Formula; Space group; measured; Functional; Volume [A^3/atom]
MoFe2Ge3; Pmc21; -; DFT (r2SCAN); 14.6
barium iron rhodium oxide (BaFeRhO6); P312, No. 149; -; r2SCAN+U; 14.2
strontium palladium germanide (SrPdGe); P213, No. 198; -; DFT (r2SCAN); 24.3
lithium palladium neptunium sulfide (Li4PdNp3S8); C2/m, No. 12; -; DFT (r2SCAN); 20.5
KMoO6Te; P-31c, No. 163; -; DFT (r2SCAN); 15.8
HNa3Po; Pm-3m, No. 221; -; DFT (r2SCAN); 22.3
hafnium zirconium gallium antimonide (Hf3Zr3GaSb2); P-62m, No. 189; -; DFT (r2SCAN); 21.5
Y2Au3Zn; Fmmm; -; DFT (r2SCAN); 21.1
CuZnGa2 intermetallic; P21/m, No. 11; -; DFT (r2SCAN); 15.3
CaSc4Se5; C2/m; -; DFT (r2SCAN); 21.4
strontium silver titanium oxide (SrAg3Ti4O12); Im-3, No. 204; -; DFT (r2SCAN); 11.0
Ti6PdAs2; P-62m; -; DFT (r2SCAN); 16.2
Br2Hg5O4; Ibam, No. 72; volume = 19.63 Å³/atom (diffraction); DFT (r2SCAN); 20.0
NaO8P2Pu; C2/m, No. 12; -; r2SCAN+U; 14.4
rubidium nickel arsenide (Rb2NiAs2); Cmcm, No. 63; -; r2SCAN+rVV10; 28.1
Zr3Fe2Ir intermetallic; P4/mmm, No. 123; -; DFT (r2SCAN); 16.9